DFT results

- In2AlAsSb2 (space group P3m1), Si substituting for In (next to 4 Sb), 5.56% Si: DFT (PBEsol) density of states within about 0.4 eV of the Fermi energy 0.085 states/eV per atom
- Al₂PAs (space group R-3m), neutral Al-on-P antisite defect, calculated in a cell of 52 atoms: DFT (PBE) density of states within about 0.4 eV of the Fermi energy 0.298 states/eV per atom
- PdCo3Si8 (space group Cmmm), neutral Si vacancy (next to 4 Co and 6 Si), 24-atom cell: DFT (PBE) density of states within about 0.4 eV of the Fermi energy 0.377 states/eV per atom
- β-Sn (space group I4₁/amd): DFT (r2SCAN) density of states within about 0.4 eV of the Fermi energy 0.445 states/eV per atom
- AuCuSn₂ (space group R3): r2SCAN+rVV10 density of states within about 0.4 eV of the Fermi energy 0.318 states/eV per atom
- GeSi₂C₂Sn (space group P3m1), neutral H interstitial defect, calculated in a cell of 24 atoms: DFT (PBE) density of states within about 0.4 eV of the Fermi energy 0.084 states/eV per atom
- Au₅Sn (space group R32): WC density of states within about 0.4 eV of the Fermi energy 0.290 states/eV per atom
- Nb₂WMoS₈ (space group Pmm2), Ta at the Nb position (site 2 of 2), substituted fraction x = 1/4: DFT (LDA) (remark: doubtful: the cells may differ in a second way, such as a distortion that only some of them made, so their differences needn't come from the stated change) density of states within about 0.4 eV of the Fermi energy 0.361 states/eV per atom
- Ti₂CN (space group P-3m1), Hf at the Ti position, 25% Hf substitution: DFT (PBEsol) density of states within about 0.4 eV of the Fermi energy 0.349 states/eV per atom
- WMoC (space group Pnc2), F at the C position (next to 4 Mo and 2 W), 25% F substitution: DFT (r2SCAN) density of states within about 0.4 eV of the Fermi energy 0.574 states/eV per atom
- FePdSi₄ (space group R-3m): WC density of states within about 0.4 eV of the Fermi energy 0.365 states/eV per atom
- ZrTi₂N₃ (space group I4/mmm), Sn at the Ti position, substituted fraction x = 1/10: DFT (PBE) density of states within about 0.4 eV of the Fermi energy 0.395 states/eV per atom
- Mg₆LuSc (space group P-6m2), neutral Mg vacancy defect (site 2 of 2), calculated in a cell of 24 atoms: DFT (PBEsol) density of states within about 0.4 eV of the Fermi energy 0.820 states/eV per atom
- In3GaAs2Sb2 (space group Pm): LAK density of states within about 0.4 eV of the Fermi energy 0.048 states/eV per atom
- V₂MoRu (space group Fm-3m), neutral Mo-on-Ru antisite defect, calculated in a cell of 32 atoms: DFT (r2SCAN) density of states within about 0.4 eV of the Fermi energy 0.503 states/eV per atom
- Nb₂CN (space group R-3m), Ti at the Nb position, 7.14% Ti substitution: DFT (r2SCAN) density of states within about 0.4 eV of the Fermi energy 0.309 states/eV per atom
- TiNiSi₂ (space group P4/mmm): DFT (PBE) density of states within about 0.4 eV of the Fermi energy 0.498 states/eV per atom
- Nb2C (space group P-3m1), neutral Nb vacancy, under -1% of biaxial strain in the (0001) plane, 27-atom cell: DFT (r2SCAN) density of states within about 0.4 eV of the Fermi energy 0.486 states/eV per atom
- TaMoS₄ (space group P-6m2), As at the S position (next to 3 Ta), 25% As substitution: r2SCAN+rVV10 density of states within about 0.4 eV of the Fermi energy 0.275 states/eV per atom
- VNb₂CN₂ (space group P-6m2): DFT (LDA) density of states within about 0.4 eV of the Fermi energy 0.432 states/eV per atom
- Ti₂TaNbC₄ (space group P2/m), neutral Nb vacancy defect, calculated in a cell of 32 atoms: AM05 density of states within about 0.4 eV of the Fermi energy 0.282 states/eV per atom
- PtPdGeSi (space group P21/m), Sb substituting for Ge, 1 in 8: DFT (PBEsol) density of states within about 0.4 eV of the Fermi energy 0.288 states/eV per atom
- TiNbCN (space group R3m), neutral Nb vacancy defect, calculated in a cell of 28 atoms: DFT (r2SCAN) density of states within about 0.4 eV of the Fermi energy 0.274 states/eV per atom
- GaAl₂ (space group P-3m1), Zn at the Ga position, substituted fraction x = 1/9: rev-vdW-DF2 (remark: doubtful) density of states within about 0.4 eV of the Fermi energy 0.335 states/eV per atom
- C14 TiFe₂: WC (remark: doubtful) density of states within about 0.4 eV of the Fermi energy 1.111 states/eV per atom, spin polarization near the Fermi level -6.91 %, largest single-site spin moment (m_max) 1.735 μB; vs measured: ordered moment 1.4 μB (for Fe, the largest, on the 6h site, at 4 K)
- ScFeRh (space group Imma): MS2 density of states within about 0.4 eV of the Fermi energy 0.741 states/eV per atom, spin polarization near the Fermi level -7.18 %, largest single-site spin moment (m_max) 2.450 μB
- Hf4CN2 (space group I-4m2), O substituting for N (site 1 of 2), 1 in 10: DFT (PBE) density of states within about 0.4 eV of the Fermi energy 0.478 states/eV per atom
- SrCuSb (space group P6₃/mmc), Se at the Sb position, substituted fraction x = 1/8: revPBE+D3(BJ) (remark: doubtful) density of states within about 0.4 eV of the Fermi energy 0.248 states/eV per atom
- Fe3Pt3Pd2Ni4 (space group Pmm2): WC density of states within about 0.4 eV of the Fermi energy 0.964 states/eV per atom, spin polarization near the Fermi level -50.26 %, largest single-site spin moment (m_max) 3.143 μB
- fluorite-type NbH2 (space group Fm-3m), neutral H vacancy, 48-atom cell: DFT (PBE) density of states within about 0.4 eV of the Fermi energy 0.355 states/eV per atom
- HfTe₂ (space group P-3m1), P at the Te position, substituted fraction x = 1/18: PBE+D3(BJ) density of states within about 0.4 eV of the Fermi energy 0.264 states/eV per atom
- CeCu2SiGe (space group I4mm), Ni substituting for Cu, 25% Ni: DFT (r2SCAN) density of states within about 0.4 eV of the Fermi energy 1.086 states/eV per atom